When L12 Ni3Pd (space group Pm-3m) is calculated with LDA, the total magnetic moment per atom is 0.6 Bohr magnetons per atom. In experiments on Ni0.75Pd0.25 (alloy, Fm-3m), the saturation moment per atom is 0.59 μB.

We ran HSE06 on silver bismuth selenide (Ag<sub>3</sub>BiSe<sub>4</sub>) (space group P-43m) and found that its density of electronic states g(E) within roughly 0.2 eV on either side of the Fermi level is 0.267 states/eV per atom.

We ran HSE06 on magnesium silver aluminum selenide (Mg<sub>2</sub>AgAlSe<sub>4</sub>) (space group I-42m) and found that its E<sub>form</sub> is -1.1 eV per atom.

When Ca1 Cu1 N1 P1 (space group P4/nmm) is calculated with revTPSS, the E<sub>form</sub> is -0.7 eV per atom.

When B1 S1 (space group Fm-3m) is calculated with HSE06 (remark: doubtful: it includes the strain energy of another functional's geometry), the relative total energy (R3m phase taken as zero) is 1360 meV atom⁻¹.

We ran LDA on the Mo-Ru-Al compound MoRu<sub>4</sub>Al<sub>3</sub> (space group P4/mmm) and found that its E<sub>form</sub> is -0.5 eV per atom.

When Ba2ZrSnO6 (space group Fm-3m) is calculated with r2SCAN, the calculated energy band gap is 4.8 eV. As measured, BaZr0.5Sn0.5O3 (alloy, Pm-3m) has a band gap of 4.2 eV (UV-vis diffuse reflectance at room temperature).

When Ca1 O6 S1 Zn2 (space group R-3) is calculated with MACE-MPA-0+D3(BJ) (machine-learned potential), the wavenumber of the lowest-lying optical phonon at the Brillouin zone centre (negative if imaginary) is 111.5 cm⁻¹.

We ran RPA@r2SCAN on iridium boride (Ir<sub>2</sub>B) (space group Pnnm) (remark: doubtful: it includes the strain energy of another functional's geometry) and found that its E<sub>form</sub> is 0.0 eV per atom.

We ran PBEsol on the Ta-Cu-Ni compound Ta<sub>4</sub>Cu<sub>2</sub>Ni (space group Cmmm) and found that its average volume per atom is 15 Å³ per atom.

When Mg2CdZnTe2Se2 (space group Pmm2) is calculated with PBEsol (remark: without LO-TO splitting), the ω<sub>max</sub>(Γ) is 272 cm⁻¹.

When Al3 Ga1 P3 Sb1 (space group Amm2) is calculated with MACE-MPA-0 (machine-learned potential), the polycrystalline transverse sound velocity is 3.354 km/s and the Debye temperature (elastic) is 393.5 K.

We ran AM05 on calcium aluminum oxide (Ca<sub>3</sub>AlO) (space group Pm-3m) (remark: without LO-TO splitting) and found that its ω<sub>max</sub>(Γ) is 276 cm⁻¹.

When As2 Ca1 Mg2 O8 (space group P-3) is calculated with HSE06 (remark: doubtful), the hole effective mass (harmonic mean over directions) is 7.261 m_e.

We ran LDA on the Hf-Ti-Ru compound HfTiRu<sub>2</sub> (space group Fm-3m) (+1.2% biaxial strain parallel to (001)) (remark: doubtful) and found that its mean Fermi velocity ⟨v<sub>F</sub>⟩ is 4.323 10⁵ m/s.

When hafnium telluride (Hf<sub>3</sub>Te<sub>2</sub>) (space group I4/mmm) (+1.5% [100] uniaxial strain) is calculated with SCAN+rVV10, the calculated energy band gap is 0.0 eV.

We ran r2SCAN on F2 La1 Lu1 S2 (space group C2/m) and found that its ε<sub>∞</sub> (isotropic average) is 5.310 and its isotropically averaged refractive index n(λ → ∞) is 2.304.

We ran LDA on InPO4 (space group I41/amd) and found that its calculated smallest direct gap is 3.444 eV.

When cadmium arsenide (CdAs<sub>2</sub>) (space group I4<sub>1</sub>22) is calculated with r2SCAN, the calculated smallest direct gap is 1.167 eV.

When Ag2 B2 S2 Se1 Te1 (space group C2) (+3.6% biaxial strain parallel to (001)) is calculated with HSE06, the calculated smallest direct gap is 2.282 eV.

We ran PBEsol on GeSi5C6 (space group P-4m2) (remark: doubtful) and found that its c-axis κ<sub>lat</sub> at 300 K is 105.7 W/(m K).

When barium bismuth arsenide (BaBiAs) (space group P2<sub>1</sub>/m) is calculated with HISS, the average volume per atom is 34 Å³ per atom.

We ran HSE06 on C1 Si1 (space group P3m1) (remark: without LO-TO splitting) and found that its ω<sub>max</sub>(Γ) is 958 cm⁻¹. Experimentally, C1 Si1 (3C (zinc blende), F-43m) has a highest zone-centre phonon of 797.5 cm⁻¹ (292 K, FTIR reflectance).

We ran PET-OMat-S (machine-learned potential) on the Nb-Rh-Zn compound NbRhZn (space group I4mm) (remark: without LO-TO splitting) and found that its ω<sub>max</sub>(Γ) is 231 cm⁻¹.

We ran r2SCAN on In3Al2As5 (space group R3m) (on the lattice of In3Al2P5) and found that its calculated energy band gap is 1.2 eV.

We ran HSE06+D3 on cinnabar-type HgO (+1.6% [0001] uniaxial strain) (remark: without LO-TO splitting) and found that its ω<sub>max</sub>(Γ) is 634 cm⁻¹.

We ran HSE06 on K3RbBeP2 (space group R3m) (remark: doubtful: it includes the strain energy of another functional's geometry) and found that its enthalpy of mixing ΔH<sub>mix</sub> from the R-3m end members Rb<sub>4</sub>BeP<sub>2</sub> and K<sub>4</sub>BeP<sub>2</sub> is 5.478 meV atom⁻¹.

When As2 Hf1 Si2 Zr1 (space group P4mm) (fixed HfZrGe<sub>2</sub>As<sub>2</sub> cell) is calculated with optB88-vdW, the calculated energy band gap is 0.0 eV.

We ran MEAM (force field) on CsCl-type PdAl and found that its average volume per atom is 13 Å³ per atom.

When Hf1 Nb5 S12 Ta1 Zr1 (space group P1) is calculated with PBEsol, the polycrystalline transverse sound velocity is 2.915 km/s and the Debye temperature (elastic) is 351.7 K.

We ran PBEsol on Ag1 Al2 I1 Te3 (space group Cm) and found that its average volume per atom is 32 Å³ per atom.

We ran rVV10 on Ge1 Sc1 Te3 (space group P-31m) and found that its average volume per atom is 32 Å³ per atom.